1. gamma-Ge₃N₄ (No. 227): TASK calculated largest gap near E_F 3.228 eV, calculated energy of the lowest unoccupied state relative to the highest occupied state 3.228 eV
2. MgZr₂Mo (110) (No. 123), film thickness 9.6 Å: r²SCAN surface energy γ 1.7 J/m^2
3. SnSi₃ (100) (No. 59), 8.1 Å layer with hydrogen surface passivation: HISS+SOC E_vac − E_VBM 5.3 eV
4. Al₂SSe₂ (010) (No. 44), film thickness 11.3 Å: HSE06 calculated band gap 3.4 eV
5. VPt₃S₂Se₆, two-dimensional crystal: r²SCAN+rVV10 largest local magnetic moment (spin contribution) 1.267 μ_B
6. La₄P₃Sb (No. 47): WC calculated energy of the lowest unoccupied state relative to the highest occupied state 0.000 eV
7. BaSI (C2/m): HSE06 shortest interatomic distance 2.097 Å
8. SrMg₂PtSi (No. 107), Ag dopant on a Pt site, on 1 of 5 sublattice sites: PBEsol D(E) averaged from about 0.4 eV below to about 0.4 eV above E_F 0.439 states/eV per atom
9. SrAg₂SeTe (No. 156), neutral missing Sr atom, relative to the pure elements, supercell of 30 atoms: PBEsol formation energy E_f 4.4 eV
10. Ni₂Mo₃O₈ (No. 186), Sb dopant on a Mo site, on 1 of 6 sublattice sites: HSE06 calculated largest gap near E_F 1.497 eV, calculated energy of the lowest unoccupied state relative to the highest occupied state 1.497 eV, net magnetic moment of the simulation cell (spin only) 7 μ_B, largest local magnetic moment (spin contribution) 1.745 μ_B; vs experiment: undoped Ni2Mo3O8 (polar hexagonal A2Mo3O8 (kamiokite type), P63mc): band gap = 1.7 eV (single crystal, optical transmittance)
11. CoCu₅Al₄ (010) (No. 12), film thickness 4.0 Å: PBEsol+DMFT max. long-lived d moment (PM state) 0.910 μ_B, highest instantaneous on-site magnetic moment of the d electrons 1.529 μ_B, m*/m_band 1.852
12. Y₃CTe (No. 63), Gd dopant on an Y site (14-fold site), on 1 of 18 sublattice sites: PBEsol+SOC largest local magnetic moment (spin contribution) 6.851 μ_B, largest absolute orbital contribution to an atom's magnetic moment 0.025 μ_B